DFT results

Formula & Space group & Case & lab value & Functional & Remark & Result \\
\hline
strontium nickel tungstate & No. 87 & Cl substitutional on O (6-fold site), 1 of 18 replaced & - & PBE & doubtful: it includes the strain energy of another functional's geometry & substitution energy 3.06 eV \\
VRuO$_{4}$(010) & No. 65 & slab thickness = 13.1 Å & - & LDA & - & surface energy 1.03 J/m² \\
TaTiGe$_{2}$Si$_{2}$ & No. 22 & - & - & r²SCAN & - & volume 15.1 Å³ per atom \\
Si2CGe & P-4m2 & (100) surface, 15.6 Å film & - & PBE+D3(BJ) & - & work function 4.24 eV \\
rock-salt LaSb & Fm-3m & (001) surface, 9.8 Å film & - & PBE & - & mean distance to the nearest neighbour 3.226 Å; distance between the film's outermost nuclei 6.604 Å; shortest distance between two atoms 3.176 Å \\
AgNa$_{2}$Sb & No. 63 & - & a = 9.292, b = 7.903, c = 5.773 Å (diffraction, on the paper's own axes) & PBE & - & lattice constant a 9.336 Å; lattice constant b 7.891 Å; lattice constant c 5.843 Å \\
magnesium acetylide & No. 139 & - & - & HSE06@PBE & - & calculated band gap 2.90 eV \\
Ge$_{2}$Si(001) & No. 15 & 9.7-Å-thick slab passivated with hydrogen & - & r²SCAN & - & electron affinity 3.46 eV \\